First-principles data

Q: What does r²SCAN give for a (11-20) slab of AlTiHf (No. 164)?
A: The adsorption energy of the undissociated H2O molecule with the r²SCAN meta-GGA is -0.92 eV.

Q: What does r2SCAN+rVV10 give for a (11-1) slab of NbSe2Br2 (No. 2)?
A: The γ_surf is 0.23 J/m2.

Task: estimate the r²SCAN result for the (021) surface of La24ScIn7O48 (Cm).
Answer: γ_surf 0.80 J/m2

Q: What does r²SCAN give for Mg3Ba2Si4 (No. 12)?
A: The average energy of a set of vacancies is 1.04 eV.

Task: estimate the r²SCAN result for a (100) slab of SnAu2K (No. 62).
Answer: γ_surf 0.38 J/m2

Task: estimate the PBEsol result for Zr2CN (R-3m).
Answer: theoretical band-gap energy 0.00 eV

Task: estimate the r²SCAN result for Co11Lu3B4 (No. 191) (remark: the magnetic order is undecided).
Answer: maximum magnetic moment on an individual atom 1.96 μ_B, magnetization 0.60 T, spin polarization ratio at the Fermi energy (absolute value) 55 % and energy of the lowest non-ferromagnetic order relative to the ferromagnetic state 2 meV per magnetic atom

Task: estimate the PBEsol result for MoTaN (No. 129).
Answer: atomic volume 12.1 Å^3/atom
Measurements on it find a volume of 12.34 Å³/atom (diffraction).

Q: What does r2SCAN+U (on a learned potential's structures, which DFT didn't relax again where its forces were small, with any size correction from that potential's own relaxations) give for Ca2AgMn2V3O12 (I41/acd)?
A: The E_m (Cu_i, lowest-barrier path) is 1.033 eV.

Task: estimate the r2SCAN+rVV10 result for CdMgTeSe (No. 160).
Answer: atomic volume 30.4 Å^3/atom

Q: What does the study of doping limits (r2SCAN, against HSE06's band edges) give for Au2Ca4SrO8 (No. 139)?
A: The p-type doping limit relative to the valence band maximum is 1.24 eV.

Task: estimate the r²SCAN result for hafnium tungstate (No. 12) (remark: relaxed again to a c axis 8% longer than its try's).
Answer: ion-clamped dielectric constant 3.66 and lowest zone-centre optical mode frequency 42 1/cm

Task: estimate the r²SCAN result for Hg15Cd16MoO16Se16 (P1) (remark: the magnetic order is undecided).
Answer: maximum magnetic moment on an individual atom 1.36 μ_B, magnetization 0.02 T, spin polarization ratio at the Fermi energy (absolute value) 1 % and energy of the lowest non-ferromagnetic order relative to the ferromagnetic state -1 meV per magnetic atom

Q: What does HSE06+D3 give for aluminium monoselenide (No. 166)?
A: The atomic volume is 24.0 Å^3/atom.

Q: What does r2SCAN+rVV10 give for a (10-13) slab of Hg2SeS (No. 156) (remark: perhaps lowered by a distortion)?
A: The γ_surf is 0.38 J/m2.

Q: What does r²SCAN give for Ni7Li5O12 (No. 5)?
A: The mass per unit volume is 5.26 g/cc, the energy relative to the most stable decomposition products is 15 meV per atom and the atomization energy per atom is 4.59 eV atom⁻¹.